First-principles data

Calculations on a freestanding sheet of litharge (PbO) (1L nanosheet) with DFT-LDA (remark: doubtful: it includes the strain energy of another functional's geometry) yield a formation energy of -1.24 eV/atom.

With HSE06@PBE, we obtain for a (110) slab of tetragonal rutile SnO2 (10.1 Å thick film) a computed band gap of 2.17 eV. In experiments on bulk SnO2 (rutile, P42/mnm), the band gap is 3.7 eV (0 K).

With GGA-PBEsol, we obtain for a (11-20) slab of trigonal C1 Ge1 Si2 (P3m1) (6.9 Å thick film) an ionization energy of 4.63 eV.

With GGA-PBEsol, we obtain for Zr2Hf2C3N (I4/mmm) a formation energy of -1.27 eV/atom.

With r²SCAN, we obtain for the (11-20) surface of Al2CO (P-6m2) (5.2 Å film) an electron affinity of 2.87 eV.

Calculations on monoclinic Cd2 Hg1 Mg1 S2 Se2 (Pm) with GGA-PBEsol yield a density of 5.344 g/cm³, a mean distance to the nearest neighbour of 2.521 Å, a mean distance from Mg to its 4 nearest neighbours of 2.525 Å and a mean distance from Hg to its 4 nearest neighbours of 2.616 Å.

Calculations on orthorhombic TiNiSi with GGA-PBE (remark: doubtful: it includes the strain energy of another functional's geometry) yield a formation energy of -0.84 eV/atom.

Calculations on a Si-on-Al substitution (SiAl) (4-fold site) in theta-Al2O3 (C2/m) (with 12.5% silicon) with GGA-PBEsol yield a lattice constant a of 11.84 Å, a lattice constant b of 2.901 Å, a lattice constant c of 5.743 Å, a mean distance from the doped site to its 4 nearest neighbours of 1.728 Å and a change in volume per atom of 1.055 %.

Calculations on the (100) surface of ScTaO4 (Cmmm) (10.0 Å film) with GGA-PBEsol yield an ionization energy of 6.34 eV.

With AM05, we obtain for a Lu-on-Ca substitution (LuCa) in rhombohedral Ca1 Cs1 H3 (R-3m) (-1% biaxial strain in the (111) plane (indexed on the ordered cell), 1 in 7) a computed widest gap near the Fermi level of 2.618 eV and a computed gap between filled and empty levels of 0.000 eV.

With GGA-PBEsol, we obtain for a neutral O vacancy defect (VO) (site 1 of 4) in monoclinic O2 Si1 (P21) (36 atoms/cell) a mean outward shift of the defect site's first shell of neighbours of -0.315 Å and a largest shift of a host atom of 0.854 Å.

With GGA-PBE, we obtain for a (010) slab of orthorhombic O4 Si1 Sn1 (Cmmm) (16.1 Å thick film) an ionization energy of 6.96 eV.

Calculations on a (11-20) slab of trigonal Al1 Ga1 N2 (P3m1) (6.3 Å thick film) with PBE+D3(BJ) yield an electron affinity of 3.53 eV.

With PBE0@PBE, we obtain for a sheet of BN (P-6m2) (3 layers) a computed band gap of 6.44 eV. Experimentally, BN (P-6m2) has an optical gap of 5.83 eV (film, 1 layer, UV-vis absorption).

With LDA+U, we obtain for a (100) slab of O'3-NaNiO2 (10.0 Å thick film) a net magnetic moment of 0.25 μB/atom.

Calculations on a neutral In vacancy defect (VIn) (next to 2 As and 2 P) in monoclinic As4 In6 P1 Sb1 (Pm) (24-atom supercell, elemental reference states) with r²SCAN (remark: doubtful) yield a formation energy of 3.98 eV.